Computed values

Calculations on NbLuO4 (P2/c) with GGA-PBEsol yield a ρ of 7.893 g/cm3, an avg. NN distance r_NN of 1.959 angstrom, an a-axis length of 5.039 angstrom, a b-axis lattice constant of 5.331 angstrom, a lattice constant c of 5.224 angstrom and a β angle of the conventional unit cell of 95.72 degrees.

Calculations on NbZr2HfO8 (P-4m2) with MACE-MPA-0 (machine-learned potential) yield a lowest q = 0 optical phonon frequency ν_opt (minus sign if imaginary) of -70.99 1/cm.

With GGA-PBEsol, we obtain for Al2GaBP4 (Pmm2) a directionally averaged hole effective mass (harmonic mean) of 0.299 m_e.

Calculations on CdHg3STe3 (Pmm2) (+2.25% uniaxial strain along [100]) with PET-OMAD-S (machine-learned potential) yield an energy relative to the unstrained structure of 1.762 meV atom⁻¹ and a uniaxial normal stress (compression negative) of 0.794 GPa.

Calculations on ordered In0.5Al0.5P (P3m1) with r²SCAN yield a directionally averaged hole effective mass (harmonic mean) of 0.312 m_e.

With GGA-PBEsol, we obtain for Hf2K2O5 (Pnna) (ε_biax = -2.25% in the (001) plane, all other strains zero) an average in-plane stress (σ_xx + σ_yy)/2 (tensile > 0) of -6.886 GPa.

With HSE06@PBE, we obtain for ordered GaTe0.125Se0.875 (P3m1) (ε_biax = -2.4% in the (0001) plane, all other strains zero) a calculated band gap of 0.97 eV.

Calculations on Ti2HfSiO8 (P2/m) with GGA-PBEsol yield a formation energy from the elements of -3.11 eV atom⁻¹.

With PBE+D3(BJ), we obtain for trigonal Te (P3221) a ρ of 6.673 g/cm3, an avg. NN distance r_NN of 2.908 angstrom, an a-axis length of 4.298 angstrom, a lattice constant c of 5.955 angstrom and a shortest Te nearest-neighbor distance of 2.908 angstrom. As measured, Te (P3221) has a density of 6.25 g/cm³ (metallic, 293 K) and a = 4.457, c = 5.929 Å (hexagonal (A8), 293 K).

With r²SCAN, we obtain for ordered W0.5Mo0.5O3 (Imma) (biaxial ε_∥ = -1.5%, (001) plane) an average in-plane stress (σ_xx + σ_yy)/2 (tensile > 0) of -5.986 GPa.

With GGA-PBE, we obtain for Ir2Pd (I4/mmm) (-3% uniaxial strain along [001]) a strain averaged over the two transverse directions of 1.008 %.

Calculations on Ti2CaSrO6 (P4/mmm) (8 GPa) with r²SCAN yield an average volume per atom of 11.2 Å^3/atom.

Calculations on MnCoC2O6 (R-3) (-1.5% biaxial strain in the (0001) plane) with GGA-PBE yield a maximum atom-resolved spin moment of 4.459 Bohr magnetons, an energy relative to the unstrained structure of 3.789 meV atom⁻¹ and an average in-plane stress (σ_xx + σ_yy)/2 (tensile > 0) of -3.596 GPa.

With EAM (force field), we obtain for Ni3PtFe3 (R3m) (biaxial ε_∥ = -2.4%, (0001) plane) an energy relative to the unstrained structure of 14.65 meV atom⁻¹ and an average in-plane stress (σ_xx + σ_yy)/2 (tensile > 0) of -8.931 GPa.

With LDA, we obtain for romarchite (SnO) (ε_biax = +1.6% in the (100) plane, all other strains zero) (remark: without LO-TO splitting) a highest-frequency Γ mode without LO–TO splitting of 455 1/cm.

Calculations on K3Sb (P63/mmc) with rSCAN yield an electron band mass of 0.15 m_e.

With WC, we obtain for CrInO3 (R3c) a directionally averaged hole effective mass (harmonic mean) of 3.086 m_e and a maximum atom-resolved spin moment of 2.411 Bohr magnetons. When CrInO3 (Pnma) is measured, the ordered moment is 2.5 μB (for Cr, 1.5 K, neutron powder diffraction).

Calculations on ordered CdS0.75Te0.25 (P3m1) (biaxial ε_∥ = -2.4%, (0001) plane) with Stillinger-Weber (force field) yield an average volume per atom of 26.0 Å^3/atom.

Calculations on InNaTe2 (I4/mcm) with GGA-PBEsol yield a directionally averaged hole effective mass (harmonic mean) of 0.491 m_e.

Calculations on Cu4Pt (Immm) with MACE-MPA-0 (machine-learned potential) yield a lowest q = 0 optical phonon frequency ν_opt (minus sign if imaginary) of 81.13 1/cm.

Calculations on HfTiO4 (P4/nbm) (started as Pban) with MACE-MPA-0+D3(BJ) (machine-learned potential) yield a ΔE (vs. P4/nbm phase) of 0.000 meV atom⁻¹.

Calculations on Ge2C (P3m1) with GGA-PBEsol yield a ρ of 5.851 g/cm3, an avg. NN distance r_NN of 2.099 angstrom, an a-axis length of 3.226 angstrom, a lattice constant c of 19.81 angstrom and an average distance from the Ge site to its first coordination shell of 2.224 angstrom.

With PBE+D3(BJ), we obtain for Zr2Cd2P3Cl3 (C2/m) (+1% uniaxial strain parallel to [001]) an average volume per atom of 22.5 Å^3/atom.

With GGA-PBEsol, we obtain for a free-standing 2D crystal of CrCl3 (in-plane strain: +3%, biaxial) an E_vac − E_VBM of 6.54 eV.

With WC, we obtain for VHf3O8 (C2/m) a maximum atom-resolved spin moment of 0.968 Bohr magnetons.

With GGA-PBE, we obtain for AlPtLa2Ge2 (Imm2) a formation energy from the elements of -0.90 eV atom⁻¹.

With GGA-PBEsol, we obtain for Cr4AlCuS8 (F-43m) (12 GPa) an average volume per atom of 15.4 Å^3/atom.

With r²SCAN, we obtain for a free-standing 2D crystal of ZnO an E_vac − E_VBM of 4.42 eV.

Calculations on NbTiGe2Si2 (C2) with GGA-PBEsol yield a shortest Ti–X distance (X in the first shell) of 2.597 angstrom and a maximum first-shell bond length around titanium of 3.285 angstrom.

Calculations on Hf3NbO8 (Pm-3m) (at 4.5 GPa) with SCAN (remark: doubtful: the average over energy may be far from the value at the Fermi level itself, and can even change the other way) yield a mean density of states in a window of roughly ±0.4 eV centred on E_F of 0.328 states/eV per atom.

Calculations on Zn4S3Se (P3m1) with PET-OMat-S (machine-learned potential) yield an average volume per atom of 21.0 Å^3/atom.

With GGA-PBEsol, we obtain for InSc5N6 (P-3m1) a polycrystalline shear modulus in the Voigt-Reuss-Hill approximation of 143.5 GPa, a Young's modulus (Voigt–Reuss–Hill average) of 350.0 GPa, a C11 of 420.2 GPa, a C12 of 108.2 GPa and a C13 of 100.4 GPa.